hexagonal RbBrF2 in P6_3/mmc, +1% (0001) biaxial strain / r²SCAN (remark: without LO-TO splitting) / highest optical phonon frequency at Γ: 503 cm-1
monoclinic Ti3Mo2WB6 in C2 / MACE-MPA-0 (machine-learned potential) (remark: without LO-TO splitting) / highest optical phonon frequency at Γ: 692 cm-1
Ba3FeBi2O9 in P-3m1, +2.25% shear strain between [11-20] and [1-100] / GGA-PBEsol (remark: without LO-TO splitting) / highest optical phonon frequency at Γ: 539 cm-1
rhombohedral Ca2Pd3In in R-3m / HSE (remark: without LO-TO splitting) / highest optical phonon frequency at Γ: 231 cm-1
tetragonal NaAg4Br5 in I4/mmm, (001) plane strained biaxially by +1.6%, remaining dimensions unchanged / HSE (remark: without LO-TO splitting) / highest optical phonon frequency at Γ: 148 cm-1
tetragonal TaIrAuNi in I-4m2 / GGA-PBEsol (remark: without LO-TO splitting) / highest optical phonon frequency at Γ: 194 cm-1
CsKPdCl4 in Pmmm, +3% biaxial strain in the (001) plane, other dimensions held / r²SCAN (remark: without LO-TO splitting) / highest optical phonon frequency at Γ: 315 cm-1
cubic ordered Sr0.75Ba0.25O in Pm-3m / r²SCAN (remark: without LO-TO splitting) / highest optical phonon frequency at Γ: 304 cm-1
quicklime, (110) plane strained biaxially by +2%, remaining dimensions unchanged / GGA-PBEsol (remark: without LO-TO splitting) / highest optical phonon frequency at Γ: 255 cm-1 [experimental value: unstrained CaO (Fm-3m): highest zone-centre phonon 311 cm⁻¹]
MgZnCdHgSe4 in I-4 / MACE-MPA-0 (machine-learned potential) (remark: without LO-TO splitting) / highest optical phonon frequency at Γ: 249 cm-1
tetragonal Na3Cd2Cl7 in I4/mmm / r2SCAN+D3(BJ) (remark: without LO-TO splitting) / highest optical phonon frequency at Γ: 294 cm-1
orthorhombic ScInCdSe3 in Cmcm, in the unit cell of ScInZnSe3 / GGA-PBEsol (remark: without LO-TO splitting) / highest optical phonon frequency at Γ: 253 cm-1
tetragonal Be4CdTe5 in I-4m2 / r²SCAN (remark: without LO-TO splitting) / highest optical phonon frequency at Γ: 512 cm-1
Nb3Ni in Pm-3n / SevenNet-l3i5 (machine-learned potential) (remark: without LO-TO splitting) / highest optical phonon frequency at Γ: 245 cm-1
trigonal LaZrCo2Ge2 in P-3m1 / MACE-MPA-0 (machine-learned potential) (remark: without LO-TO splitting) / highest optical phonon frequency at Γ: 203 cm-1
orthorhombic MoPt2 in Immm / GGA-PBEsol (remark: without LO-TO splitting) / highest optical phonon frequency at Γ: 185 cm-1
tetragonal K3Cd2Cl7 in I4/mmm, in the unit cell of Rb3Cd2Cl7 / GGA-PBEsol (remark: without LO-TO splitting) / highest optical phonon frequency at Γ: 244 cm-1
orthorhombic SnV3C2Ge2 in Pmm2 / GGA-PBEsol (remark: without LO-TO splitting) / highest optical phonon frequency at Γ: 701 cm-1
tetragonal BeHg3S4 in I-42m / GGA-PBEsol (remark: without LO-TO splitting) / highest optical phonon frequency at Γ: 506 cm-1
tetragonal NaBeAs in P4/nmm / GGA-PBEsol (remark: without LO-TO splitting) / highest optical phonon frequency at Γ: 533 cm-1
orthorhombic sulphur dioxide in P2_12_12_1, under 2 GPa pressure / HSE06+D3(BJ) (remark: without LO-TO splitting) / highest optical phonon frequency at Γ: 1385 cm-1 [experimental value: SO2 (Aea2) at ambient pressure: highest zone-centre phonon 1322 cm⁻¹ (infrared absorption)]
tetragonal ordered Si2.5Ge0.5C2 in I-4m2 / GGA-PBEsol (remark: without LO-TO splitting) / highest optical phonon frequency at Γ: 802 cm-1
PbCdSn2Se4 in C2/m / GGA-PBEsol (remark: without LO-TO splitting) / highest optical phonon frequency at Γ: 149 cm-1
CaZn4SeTe4 in Imm2 / GGA-PBEsol (remark: without LO-TO splitting) / highest optical phonon frequency at Γ: 250 cm-1